Calculated properties

With GGA-PBEsol, we obtain for Al2 As1 In1 N2 (space group P3m1) a density of electronic states g(E) within roughly 0.2 eV on either side of the Fermi level of 0.190 states/eV per atom.
Calculations on S5 Ta1 V1 (space group Pm) with GGA-PBE yield a density of electronic states g(E) within roughly 0.2 eV on either side of the Fermi level of 0.481 states/eV per atom.
Calculations on rock-salt GaP (space group Fm-3m) with GGA-PBEsol yield a density of electronic states g(E) within roughly 0.2 eV on either side of the Fermi level of 0.530 states/eV per atom, a ⟨v_F⟩ of 8.493 10⁵ m/s and a total energy per atom referenced to the wurtzite (B4) structure of 333.6 meV per atom.
With DFT-LDA, we obtain for Ba2 S6 Ti1 V1 (space group P-3m1) ((11-20)-plane biaxial strain: -1.5%) (remark: doubtful: the k-mesh, or the interpolation on it, may be too coarse) a density of electronic states g(E) within roughly 0.2 eV on either side of the Fermi level of 0.322 states/eV per atom.
With DFT-LDA, we obtain for α-tin monoxide (space group P4/nmm) (ε_[001] = +2.4%, uniaxial) a density of electronic states g(E) within roughly 0.2 eV on either side of the Fermi level of 0.053 states/eV per atom, a strain energy per atom of 0.963 meV per atom and a tension-positive uniaxial stress of 0.988 GPa.
With RPBE, we obtain for Pb1 Si2 (space group P3m1) a density of electronic states g(E) within roughly 0.2 eV on either side of the Fermi level of 0.102 states/eV per atom.
Calculations on C1 N1 Nb1 Ta1 (space group R3m) with DFT-LDA yield a density of electronic states g(E) within roughly 0.2 eV on either side of the Fermi level of 0.294 states/eV per atom and a ⟨v_F⟩ of 7.630 10⁵ m/s.
Calculations on cubic perovskite potassium chromium trifluoride with DFT-LDA yield a density of electronic states g(E) within roughly 0.2 eV on either side of the Fermi level of 0.186 states/eV per atom, a near-E_F spin polarization of 100 % and a largest single-site spin moment (m_max) of 3.396 μ_B. As measured, KCrF3 (monoclinic perovskite (I112/m), C2/m) has an ordered moment of 3.34 μB (for Cr, 10 K, neutron powder diffraction).
Calculations on rock-salt niobium carbide (space group Fm-3m) with r²SCAN yield a density of electronic states g(E) within roughly 0.2 eV on either side of the Fermi level of 0.363 states/eV per atom, a ⟨v_F⟩ of 8.252 10⁵ m/s, an isotropic shear modulus μ (Hill approximation) of 203.3 GPa, a Young's modulus E in the Hill approximation of 500.8 GPa, a stiffness matrix element C11 of 661.5 GPa and a stiffness matrix element C12 of 135.8 GPa. In experiments on it, the shear modulus is 182 GPa, the Young's modulus is 580 GPa, the C11 is 620 GPa (rock salt, single crystal) and the C12 is 200 GPa (rock salt, single crystal).
Calculations on Cu1 O4 Sn2 Zn1 (space group P4mm) (4 GPa) with rVV10 yield a density of electronic states g(E) within roughly 0.2 eV on either side of the Fermi level of 0.230 states/eV per atom.
Calculations on Au1 Li3 (space group Fm-3m) with PBE+D3(BJ) yield a density of electronic states g(E) within roughly 0.2 eV on either side of the Fermi level of 0.319 states/eV per atom and a ⟨v_F⟩ of 7.299 10⁵ m/s.
Calculations on C2 Fe1 Ni1 O6 (space group R-3) with DFT-LDA (remark: not the ground state) yield a density of electronic states g(E) within roughly 0.2 eV on either side of the Fermi level of 0.489 states/eV per atom, a near-E_F spin polarization of -100 % and a largest single-site spin moment (m_max) of 3.522 μ_B.
With GGA-PBE, we obtain for Al3 Cu5 (space group P2/m) a density of electronic states g(E) within roughly 0.2 eV on either side of the Fermi level of 0.236 states/eV per atom.
With r²SCAN, we obtain for cubic CaMoO3 (in the SrMoO3 lattice) a density of electronic states g(E) within roughly 0.2 eV on either side of the Fermi level of 0.366 states/eV per atom.
Calculations on Ba1 Mo1 S3 (space group P6_3/mmc) ((11-20)-plane biaxial strain: -1.6%) with GGA-PBEsol yield a density of electronic states g(E) within roughly 0.2 eV on either side of the Fermi level of 0.452 states/eV per atom, a near-E_F spin polarization of 69.28 %, a largest single-site spin moment (m_max) of 1.001 μ_B, a strain energy per atom of 4.649 meV per atom and a ⟨σ_∥⟩ (tension positive) of -2.008 GPa.
With GGA-PBE, we obtain for silver a density of electronic states g(E) within roughly 0.2 eV on either side of the Fermi level of 0.275 states/eV per atom, a ⟨v_F⟩ of 13.93 10⁵ m/s, an isotropic shear modulus μ (Hill approximation) of 27.52 GPa, a Young's modulus E in the Hill approximation of 75.06 GPa, a stiffness matrix element C11 of 111.4 GPa and a stiffness matrix element C12 of 81.76 GPa. Experimentally, it has a shear modulus of 29 GPa (fcc), a Young's modulus of 82.7 GPa (isotropic), a C11 of 122 GPa (cubic, 298 K) and a C12 of 89.4 GPa (single crystal).
With AM05, we obtain for Ge1 Pd3 Pt3 Si2 (space group P-6) (in the Pd3Ni3GeSi2 lattice) (remark: doubtful) a density of electronic states g(E) within roughly 0.2 eV on either side of the Fermi level of 0.175 states/eV per atom.
With DFT-LDA, we obtain for a sheet of Cd4SSeTe2 a density of electronic states g(E) within roughly 0.2 eV on either side of the Fermi level of 0.202 states/eV per atom.
With GGA-PBE, we obtain for Co1 Ru1 (space group Cmmm) a density of electronic states g(E) within roughly 0.2 eV on either side of the Fermi level of 1.569 states/eV per atom, a ⟨v_F⟩ of 3.403 10⁵ m/s, a near-E_F spin polarization of -17.33 % and a largest single-site spin moment (m_max) of 1.753 μ_B.
With RPBE, we obtain for cobalt aluminide (space group R-3m) a density of electronic states g(E) within roughly 0.2 eV on either side of the Fermi level of 0.892 states/eV per atom, a ⟨v_F⟩ of 3.287 10⁵ m/s, a near-E_F spin polarization of -48.17 %, a largest single-site spin moment (m_max) of 0.808 μ_B and a ΔE relative to the CsCl-type structure of 342.6 meV per atom.
Calculations on Al2 Mo1 (space group P4/mmm) ((001)-plane biaxial strain: -0.75%) with r²SCAN yield a density of electronic states g(E) within roughly 0.2 eV on either side of the Fermi level of 0.461 states/eV per atom, a ⟨v_F⟩ of 4.523 10⁵ m/s, a strain energy per atom of 1.383 meV per atom and a ⟨σ_∥⟩ (tension positive) of -1.603 GPa.
With PW91, we obtain for Pd3Cu (space group Cmmm) (+1.6% biaxial strain in the (001) plane, other dimensions held) a density of electronic states g(E) within roughly 0.2 eV on either side of the Fermi level of 1.117 states/eV per atom and a ⟨v_F⟩ of 3.310 10⁵ m/s.
With GGA-PBEsol, we obtain for IrPtO4 (space group P-3m1) (-1.6% biaxial strain in the (0001) plane) a density of electronic states g(E) within roughly 0.2 eV on either side of the Fermi level of 0.428 states/eV per atom.
With revPBE, we obtain for cubic perovskite SrCoO3 (space group Pm-3m) (+1% biaxial strain in the (001) plane) a density of electronic states g(E) within roughly 0.2 eV on either side of the Fermi level of 0.672 states/eV per atom, a near-E_F spin polarization of -74.59 % and a largest single-site spin moment (m_max) of 1.889 μ_B. Measurements on unstrained SrCoO3 (cubic perovskite, Pm-3m) find an ordered moment of 2.1 μB (polycrystal, for Co, electrochemical synthesis).